First-principles data

At the HSE06 hybrid DFT level, AuPt₂ (P3̄m1) shows a cell volume per atom of 15.9 Å3/atom.
According to DFT (PBEsol), B₂CPt₂Sr (I4/mmm) has an intrinsic resistivity at 300 K of 14.2 uOhm cm.
According to DFT (PBEsol), CsTl2NbSe4 (I-42m) has a bulk modulus B_0 of 19 GPa.
According to DFT (PBEsol), CsGaHg₂Se₄ (I222) (remark: doubtful) has an average high-frequency dielectric constant of 6.263 and a zero-frequency electronic refractive index (directional average) of 2.503.
At the r2SCAN meta-GGA level, Sr2In2O2Te3 (C2/m) (on the lattice of Sr2Bi2O2Te3) shows a mean nearest-neighbour distance of 2.485 Å and an avg. 1NN shell distance (In site) of 2.103 Å.
According to HSE06 hybrid DFT, LaPd₄Zn (Cmmm) (-1.5% biaxial strain in the (100) plane) (remark: without LO-TO splitting) has a highest-frequency Γ mode without LO–TO splitting of 253 1/cm.
At the DFT (PBEsol) level, TaTiW (Amm2) shows a N(E) within ~0.2 eV of E_F of 1.154 states/eV per atom, a Hill shear modulus of 72.43 GPa, a Young's modulus E in the Hill approximation of 194.3 GPa, a Drude ħω_p (rms average over x, y and z) of 5.584 eV, a direction-averaged ρλ of 7.023 10⁻¹⁶ Ω m² and a Poisson's ratio (Hill) of 0.341.
In the lab, Ag3In (Pm-3m) shows a volume of 17.79 Å³/atom (diffraction). At the optB88-vdW level, α′-Ag₃In (Pm3̄m) shows a cell volume per atom of 18.9 Å3/atom.